Task: estimate the DFT-PBE result for B3 AlAs.
Answer: volume per atom 23 A^3/atom
Experiment gives it a volume of 22.67 Å³/atom (diffraction).

Task: estimate the DFT-PBE result for 2H-AlN ((10-10) plane strained biaxially by -1.6%).
Answer: lowest ω$_{opt}$(Γ) (< 0 if imaginary) 234.9 1/cm and mean high-frequency relative permittivity 4.521
As measured, unstrained AlN (P63mc) has an electronic permittivity of 4.6.

Q: What does LDA (VWN) give for SiPb [P6$_3$/mmc]?
A: The electronic density of states near the Fermi level (within about 0.2 eV) is 0.589 states/eV per atom.

Q: What does DFT-PBE give for In$_3$Mg$_3$Si$_2$ [Pm] ((001) plane strained biaxially by -3.6%) (remark: doubtful)?
A: The distance from In to its farthest first-shell neighbor is 3.624 Å.

Q: What does DFT-PBE give for CdCo$_2$Ca$_5$ [I4/mcm]?
A: The lattice parameter along the a axis is 7.746 Å and the unit cell dimension c is 14.99 Å.

Task: estimate the GFN1-xTB (tight binding) result for ordered Si$_{0.5}$Sn$_{0.5}$ [C2/c] (under biaxial strain of +1% in the (001) plane, other dimensions fixed) (remark: without LO-TO splitting).
Answer: highest phonon wavenumber at q = 0 (without LO–TO splitting) 495 1/cm

Q: What does DFT (LDA) give for Ti$_2$Pb$_2$P$_3$F$_3$ [Pmmm]?
A: The volume per atom is 17 A^3/atom.

Task: estimate the AM05 result for CrZrMoN$_3$ [P3m1] (lattice parameters set to HfZrCrN$_3$ values).
Answer: electronic density of states near the Fermi level (within about 0.4 eV) 0.506 states/eV per atom and maximum local spin moment 2.552 μ_B

Task: estimate the DFT (LDA) result for SnPbCs$_2$Br$_6$ [Fm-3m] (-0.8% uniaxial deformation along [001]).
Answer: volume per atom 37 A^3/atom

Q: What does DFT-PBEsol give for CeSb [Fm-3m] ((001) plane strained biaxially by -1%)?
A: The net magnetization is 0.4 μB per atom.
In the lab, unstrained CeSb (field-aligned paramagnetic phase above the 1/3 plateau, Fm-3m) shows a saturation moment per atom of 1 μB (single crystal, SQUID magnetometry).

Task: estimate the PET-MAD-S 1.6 (machine-learned potential) result for RuCuAl2 [Cmmm] (-1% biaxial strain in the (100) plane).
Answer: strain-induced change in total energy 2.262 meV per atom and ⟨σ$_∥$⟩ (tension positive) -2.798 GPa

Q: What does DFT-PBEsol give for L12 Rh$_3$Nb?
A: The formation energy per atom is -0.5 eV per atom.

Task: estimate the DFT-PBEsol result for ZrAl$_2$MgO$_6$ [R32] (pressure: 6 GPa).
Answer: calculated minimum direct band gap 3.719 eV

Q: What does DFT (LDA) give for ordered Ge$_{0.2}$Si$_{0.8}$C [R3m] (pressure: 0.5 GPa)?
A: The volume per atom is 11 A^3/atom.

Q: What does DFT-PBEsol give for a 2D slab of ordered Ta$_{0.5}$Nb$_{0.5}$SeSI$_2$ (ΔL/L$_0$ = +3% along the in-plane direction orthogonal to a shortest lattice vector, other dimensions clamped)?
A: The electron affinity χ is 3.8 eV.

Q: What does DFT-PBEsol give for VMnBa$_2$Sb$_4$ [I-4m2] ((001) plane strained biaxially by +3%) (remark: not the ground state)?
A: The out-of-plane strain ε$_⊥$ for the (001) orientation is -3.077 %.